Cu2TlAlSe2S2 (P1, #1) by r2SCAN+SOC -> energy of formation -0.58 eV/atom
HfSiC2 (P3m1, #156), -1% uniaxial strain along [0001] by MN12-SX -> theoretical smallest direct gap 2.309 eV
zincblende beryllium selenide, -1.2% biaxial strain in the (111) plane by r2SCAN meta-GGA -> volume 16.9 Å³/atom
VNO2F6 (Cmmm) by rVV10 (remark: doubtful) -> mean electron mass 7.33 m_e
Al4PN3 (Pm-3m) by TM (remark: doubtful: the cell and its end members may not have kept one structure) -> energy of mixing from AlN and AlP in the Fm-3m structure 554.7 meV/atom
Pb2H2O2ClBr (P3m1) by HSE06 hybrid DFT -> lowest optical phonon at the zone centre (negative if imaginary) 28.76 cm⁻¹
CaPb2SnTe4 (P4/mmm, #123), +1.2% biaxial strain in the (001) plane by MACE-MPA-0 (machine-learned potential) -> energy relative to the unstrained cell 2.886 meV/atom, mean in-plane stress, positive in tension 1.094 GPa
Al2TeSe4 (I4/m), -3% uniaxial strain along [110] by HSE06 hybrid DFT -> theoretical smallest direct gap 2.617 eV
In2Ga2As3Sb (P3m1, #156), +0.8% uniaxial strain along [1-100] by PET-OMAD-S (machine-learned potential) -> energy relative to the unstrained cell 0.306 meV/atom, uniaxial stress, positive in tension 0.466 GPa
Mg2STe (R3m), +4.5% biaxial strain in the (0001) plane, other dimensions held by r2SCAN meta-GGA -> energy relative to the unstrained cell 33.69 meV/atom, mean in-plane stress, positive in tension 3.962 GPa
PrSF (P4/nmm) by SevenNet-l3i5 (machine-learned potential) -> volume 18.6 Å³/atom; vs measured: volume = 18.06 Å³/atom (diffraction)
V4N2PAs (P-6m2) by r2SCAN meta-GGA -> phonon-limited resistivity at 300 K 57.8 μΩ cm
Pb6SSe5 (C2/m, #12), +1% biaxial strain in the (100) plane, other dimensions held by HISS -> theoretical band gap 0.91 eV
Mg2Mn2S3Se (R3m, #160) by HSE06 hybrid DFT (remark: not the ground state) -> largest spin moment on one atom 4.520 μB
Hf3Au (Pm-3n, #223) by r2SCAN+rVV10 -> volume 19.9 Å³/atom
ScTl2InCl6 (R3) by PET-OMat-S (machine-learned potential) -> volume 33.1 Å³/atom
Ta5Mo (P4/mmm) by EAM (force field) -> lowest optical phonon at the zone centre (negative if imaginary) 70.39 cm⁻¹
B19 TiPd (Pmma, #51), -1.2% biaxial strain in the (100) plane by HSE12 -> theoretical band gap 0.00 eV
Sr2SnPbSi (Pm, #6) by PBEsol+D3 -> energy of formation -0.46 eV/atom
BiNbO4 (bismuth orthoniobate) (C2/c, #15), +1% biaxial strain in the (001) plane by HSE06 hybrid DFT -> longest distance from Bi to its first shell of neighbours 2.552 Å
Y2ScAlO6 (C2/m, #12) by DFT-LDA -> volume 10.9 Å³/atom
Cs2V2TeSSe4 (P1, #1) by GGA-PBEsol -> transverse speed of sound in a polycrystal 1.334 km/s, elastic Debye temperature 142.0 K
wolframite InTaO4 (P2/c) by MACE-MPA-0 (machine-learned potential) -> energy of formation -2.52 eV/atom
MnAu2 (I4/mmm, #139) by PBEsol+SOC -> net moment 1.34 μB/atom; vs measured: saturation moment per atom = 1.16 μB (in a saturating field, field-induced ferromagnetic state, above 20 kOe)